Computed values

Ti2ZrCN2 in I4mm, B-for-N substitution (BN) (next to 2 Ti and 4 Zr), 1 in 10 | LDA (remark: doubtful: it includes the strain energy of another functional's geometry) | substitution energy 4.2 eV
GaAl3N4 in P3m1, (11-20) surface, 6.3 Å film | HSE06@PBE | calculated minimum direct band gap 3.784 eV; vs experimental value: Al0.75Ga0.25N (alloy, wurtzite, P63mc): band gap 5.25 eV (film, 300 K, deep-UV photoluminescence)
TaNbN in P4/nmm | GGA-PBE | ΔHf -0.7 eV atom⁻¹
Al4As3P in P-43m | PBE+D3(BJ) | VRH shear modulus G 42.19 GPa | VRH Young's modulus 106.9 GPa | ω_max(Γ) of the simulation cell 401.4 1/cm | energy relative to the composition-weighted average of AlAs and AlP in their F-43m forms 5.381 meV/atom | Poisson's ratio from the Hill-averaged bulk and shear moduli 0.266 | empirical Vickers hardness estimate 6.371 GPa
Ge5C in I-4m2, Ga substituting for C, 1 in 5 | GGA-PBEsol | substitution energy -3.0 eV
In2GaB2AlAs6 in Cm | PET-MAD-S 1.6 (machine-learned potential) | bulk modulus 75 GPa
cubic BP, (110) surface, 11.2 Å film | HSE | E_vac − E_CBM 5.1 eV
w-BN in P63mc, (10-10) surface, 8.9 Å film | GGA-PBE | surface energy γ 1.9 J/m^2
InGaTeSe, sheet | GGA-PBEsol (remark: doubtful) | E_vac − E_CBM 4.3 eV
Zn4Se2TeS in I-42m, (100) surface, 5.7 Å film | HSE06@PBE | calculated minimum direct band gap 3.070 eV
clinopyroxene MgGeO3, (001) surface, 5.1 Å film | PBE0@PBE | IP 8.1 eV
Li4TaBiNbVO12 in R3 | HSEsol | calculated band-gap energy 2.9 eV
Fe2SbAsS2 in P-1, (010) surface, 5.4 Å film | WC (remark: doubtful) | workfunction 4.4 eV
beta-CoAl, (110) surface, 16.2 Å film | GGA-PBEsol (remark: doubtful: it includes the strain energy of another functional's geometry) | surface energy γ 2.5 J/m^2
Ba2FeNbO6 in P4/mmm, neutral Fe self-interstitial (Fe_i), 30-atom cell | GGA-PBEsol (remark: not the ground state) | density of electronic states g(E) within roughly 0.4 eV on either side of the Fermi level 0.330 states/eV per atom | spin polarization ratio near the Fermi energy -58.25 % | net spin magnetization integrated over the cell 12.45 Bohr magnetons | maximum site-projected spin moment 3.141 Bohr magnetons
Ge3Si5 in R3m, Al substituting for Ge (site 2 of 3), 1 in 12 | GGA-PBEsol | unit cell dimension a 3.896 Å | unit cell dimension c 38.42 Å | ⟨dNN⟩ (dopant site, 4-fold coordination) 2.428 Å | per-atom volume change ΔV/V0 0.444 %